{"compound": "ordered Cd0.5Zn0.5Cl2", "space_group": "P-42m", "method": "HSE06+D3", "volume [Å^3/atom]": 26.2}
{"compound": "ZrNb8", "space_group": "P-31m", "method": "r2SCAN", "volume [Å^3/atom]": 18.5}
{"compound": "Y3Ga3Cr2O12", "space_group": "Ia-3d", "method": "r²SCAN+U", "volume [Å^3/atom]": 11.6}
{"compound": "CdZnSb3As", "space_group": "P41", "method": "r2SCAN", "volume [Å^3/atom]": 31.2}
{"compound": "Sb2TeSe2", "space_group": "R3m", "method": "r²SCAN+rVV10", "volume [Å^3/atom]": 29.0, "experiment": "volume 28.79 Å³/atom (diffraction)"}
{"compound": "CuCl3", "space_group": "P-1", "method": "r²SCAN+U+rVV10", "volume [Å^3/atom]": 22.6}
{"compound": "Rb4Hf4Ge3O16", "space_group": "R3m", "method": "r²SCANh", "volume [Å^3/atom]": 20.4}
{"compound": "ordered Cd0.5Zn0.5Br2", "space_group": "I41cd", "method": "r2SCAN", "volume [Å^3/atom]": 33.1}
{"compound": "TiTaTe4", "space_group": "P2/m", "method": "r²SCAN+D4", "volume [Å^3/atom]": 27.9}
{"compound": "Fe2Co7Al2B8", "space_group": "I-4m2", "method": "r2SCAN", "volume [Å^3/atom]": 8.4}
{"compound": "Ag2F", "space_group": "R-3m", "method": "r2SCAN", "volume [Å^3/atom]": 14.8, "experiment": "Ag2F (P-3m1): volume 14.56 Å³/atom (diffraction)"}
{"compound": "Sc7B8O3", "space_group": "R-3m", "method": "r2SCAN", "volume [Å^3/atom]": 10.3}